Computed values

Formula & Symmetry & System & Method & Remark & Result & lab value \\
\hline
fluorite-type PtSn2 & - & - & r2SCAN+SOC & - & mean atomic volume 22.6 A^3/atom & volume = 22.25 Å³/atom (diffraction) \\
Sr2Cu4ZnSi3 & C222 & - & OFR2 & - & DOS within ~0.4 eV of E_F 0.401 states/eV per atom & - \\
Rh2BiPS2 & P21 & - & MACE-MPA-0+D3(BJ) (machine-learned potential) & - & G_VRH 64.56 GPa; VRH Young's modulus 169.1 GPa; maximum zone-centre phonon frequency ω_max of the modelled cell 342.1 cm-1; ΔE_mix vs. P213 RhBiS and P213 RhPS 85.76 meV per atom; ν_H 0.310; polycrystalline longitudinal sound velocity 5.366 km s⁻¹ & - \\
CrNi5 & P4/mmm & (101) facet, film thickness 9.5 Å & r2SCAN+rVV10 & doubtful & DOS within ~0.2 eV of E_F 1.041 states/eV per atom; spin polarisation of the electronic states near the Fermi level -44.78 %; maximum atom-resolved spin moment 2.812 μ_B & - \\
SrO2 (strontium peroxide) & C2/c & (010) facet, film thickness 3.8 Å & DFT (PBEsol) & - & conduction band minimum below the vacuum level 1.77 eV & - \\
Ta2NbSiC4 & P3m1 & Ge_{C} defect (next to 1 Nb and 3 Ta), on 1 of 16 sublattice sites & r2SCAN meta-GGA & - & DOS within ~0.4 eV of E_F 0.361 states/eV per atom & - \\
Zr6CN & P-31c & - & r2SCAN meta-GGA & - & a 5.714 Å; unit cell dimension c 10.59 Å & - \\
BaSr3Zn8Al2Sn6 & Fmm2 & - & PET-MAD-S 1.6 (machine-learned potential) & - & E_form -0.41 eV atom⁻¹ & - \\
Cu2ZrTe3 & C2/m & (001) surface, 21.4 Å film & PET-OMAD-S (machine-learned potential) & - & E_surf 0.40 J m-2 & - \\
Ca2PdZn7 & P-4m2 & neutral B interstitial, 30-atom cell, from the pure elements & DFT (PBEsol) & doubtful & defect formation enthalpy ΔH_f 1.34 eV & - \\
ScInGa2Al3N7 & Cm & - & HSE06 hybrid DFT & - & theoretical energy band gap 3.26 eV & - \\
Cd4HgS4Te & Cm & (010) facet, film thickness 6.3 Å & r2SCAN meta-GGA & - & E_surf 0.39 J m-2 & - \\
Zr5Zn4Ga & P4/mmm & (110) facet, film thickness 8.7 Å & SG4 & doubtful: it includes the strain energy of another functional's geometry & E_surf 1.79 J m-2 & - \\
alpha-cristobalite silica & - & - & DFT (PBEsol) & - & mean atomic volume 14.9 A^3/atom & volume = 14.27 Å³/atom (296 K, diffraction) \\
TiCo2Al5 & P2/m & - & EAM (force field) & - & mean atomic volume 15.2 A^3/atom & - \\
SrPdAgSi2 & I-4m2 & Zr_{Sr} defect, on 1 of 5 sublattice sites & r2SCAN meta-GGA & - & substitution energy E_sub 0.34 eV & - \\
CoNi & Pnma & - & r2SCAN meta-GGA & - & E_form -0.03 eV atom⁻¹ & - \\
Sn3Ge6Si & Cm & - & HSE03 & - & DOS within ~0.4 eV of E_F 0.020 states/eV per atom & - \\
CaZrV2O8 & I-4m2 & (100) facet, film thickness 7.0 Å & LDA+U & doubtful: it includes the strain energy of another functional's geometry & E_surf 0.67 J m-2 & - \\
GeSi15 & Pmm2 & - & r2SCAN meta-GGA & - & theoretical maximum gap around the Fermi energy 0.744 eV; theoretical E_LUMO − E_HOMO 0.744 eV & - \\
La6CSb2 & - & (111) film, about 12 Å thick (on the ordered crystal's own axes), with Sm for the outermost La & DFT (PBEsol) & - & magnetic moment per atom 2.07 Bohr magnetons per atom & - \\
Sc2ZrNiAu2Al3 & Amm2 & - & MS1 & doubtful: it includes the strain energy of another functional's geometry & E_form -0.83 eV atom⁻¹ & - \\
Ba3YSb2O9 & P-3m1 & - & HSEsol & - & DOS within ~0.4 eV of E_F 0.071 states/eV per atom & - \\
Sc3RhCu2 & P-3m1 & (10-10) facet, film thickness 11.8 Å & optB88-vdW & doubtful: it includes the strain energy of another functional's geometry & E_surf 1.67 J m-2 & - \\